DFT-r2SCAN predicts that the (100) face of tetragonal Zn₂Pt₂La [I4/mmm] (4.0 Å film) has a work function of 3.72 eV.

DFT-PBEsol predicts that orthorhombic Ni₃CoFe [Cmcm] has an atomic volume of 10.5 Å³/atom.

DFT-HSE06 predicts that monoclinic RuNb₄ [C2/m] has a DOS near EF (about ±0.4 eV) of 0.543 states/eV per atom.

DFT-HSE06 predicts that a neutral Co vacancy (site 2 of 2) in IrCo6Ni [P-6m2] (24-atom cell) (remark: doubtful: the run may have ended in a false, metastable or unconverged electronic or spin state) has a DOS near EF (about ±0.4 eV) of 0.294 states/eV per atom, a spin polarization near EF of -26.69 %, a net spin magnetization integrated over the cell of 38.84 μB and a largest local magnetic moment (spin contribution) of 2.171 μB.

DFT-HSE06 gives the (111) face of cubic OsBa₂H₆ [Fm3̄m] (4.6 Å film) a film thickness (nucleus to nucleus) of 2.207 Å and a minimum atomic pair distance r_min of 1.744 Å.

DFT-HSE06 predicts that a neutral oxygen vacancy defect (site 5 of 8) in monoclinic Ti₂SrO₅ [C2] (48-atom cell, from the pure elements) has a formation enthalpy of 5.52 eV.

HISS predicts that the (010) surface of Sr5N2S2 [C2/m] (9.7 Å film) has an electron affinity of 1.80 eV.

HISS predicts that arsenic at the selenium position in tetragonal NiAg₂Ba₂O₂Se₂ [I4/mmm] (1 in 8) (remark: doubtful: the run may have ended in a false, metastable or unconverged electronic or spin state) has a net spin magnetization integrated over the cell of 5 μB.

DFT-r2SCAN predicts that a neutral lead vacancy defect in triclinic SnPb₂MgSe₄ [P1̄] (32-atom cell, from the pure elements) has a formation enthalpy of 1.43 eV.

r²SCAN+rVV10 predicts that Cs2KCr3Te6 [C2/m] (remark: doubtful: it includes the strain energy of another functional's geometry) has a formation energy referenced to the R3̄m phases of CsCrTe₂ and KCrTe₂ of 11.21 meV atom⁻¹.

DFT-r2SCAN gives a (010) slab of PbO₂ (about 15 Å thick) a VBM depth below vacuum of 7.59 eV.

DFT-r2SCAN predicts that the (110) face of orthorhombic NiCo₄Ru [Amm2] (5.3 Å film) has a specific surface energy of 2.64 J/m^2.

DFT-HSE06 predicts that the (100) face of tetragonal PtCoFe₂ [I4̄m2] (7.2 Å film) has a work function of 4.21 eV.

DFT-PBEsol gives trigonal In₉Zr₂ [P3̄] a DOS near EF (about ±0.4 eV) of 0.440 states/eV per atom.

DFT-HSE06 gives a neutral aluminum-on-barium antisite defect in hexagonal AlBaBO₃F₂ [P6₃/m] (48-atom cell, from the pure elements) a formation enthalpy of 5.87 eV.

DFT-PBEsol predicts that rhombohedral Fe₂O₃ [R3̄c] has an atomic volume of 8.6 Å³/atom. Measurements on it find a volume of 10.04 Å³/atom (diffraction).

DFT-r2SCAN gives the (110) face of monoclinic Sn₂Pd₂La [C2/m] (13.0 Å film) a specific surface energy of 1.10 J/m^2.

DFT-r2SCAN predicts that a neutral gold-on-hafnium antisite defect in cubic AuHf₃N [Pm3̄m] (40-atom cell, from the pure elements) has a formation enthalpy of 2.51 eV.

DFT-HSE06 gives a neutral oxygen vacancy defect (site 2 of 2) in rhombohedral TaScMg₂O₆ [R3] (40-atom cell) a computed largest gap near EF of 3.539 eV and a computed energy gap between occupied and unoccupied states of 2.295 eV.

DSH predicts that Ta substituting for Y in 2H-YCuO2 [P63/mmc] (1 in 8) (remark: doubtful: the moment doesn't fit the electron count, so bands are partly filled on this k-mesh) has a computed largest gap near EF of 1.780 eV, a computed energy gap between occupied and unoccupied states of 0.000 eV, a net spin magnetization integrated over the cell of 1.5 μB and a largest local magnetic moment (spin contribution) of 0.709 μB. Measurements on undoped YCuO2 (phase not stated) find an optical gap of 3.5 eV.

DFT-HSE06 predicts that Sr3LaRuZnO8 [Amm2] has a ΔHf of -2.43 eV/atom.

DFT-r2SCAN predicts that a neutral aluminum-on-phosphorus antisite defect (site 2 of 4) in rhombohedral ordered AlP₀.₅As₀.₅ [R3m] (48-atom cell) has an average outward relaxation of the first-neighbor shell around the defect of 0.163 Å and a max. displacement of host atoms of 0.193 Å.

DFT-r2SCAN gives Zr substituting for Ti (next to 2 Al, 12 Co and 2 Ti) in Ti2TaCo8Al [Pmm2] (1 in 4) (remark: doubtful: two programs disagree under PBEsol) a spin polarization near EF of -30.50 % and a net spin magnetization integrated over the cell of 17.52 μB.

DFT-PBEsol predicts that hexagonal InZn₃Ag₃ [P6₃/m] has an atomic volume of 16.2 Å³/atom.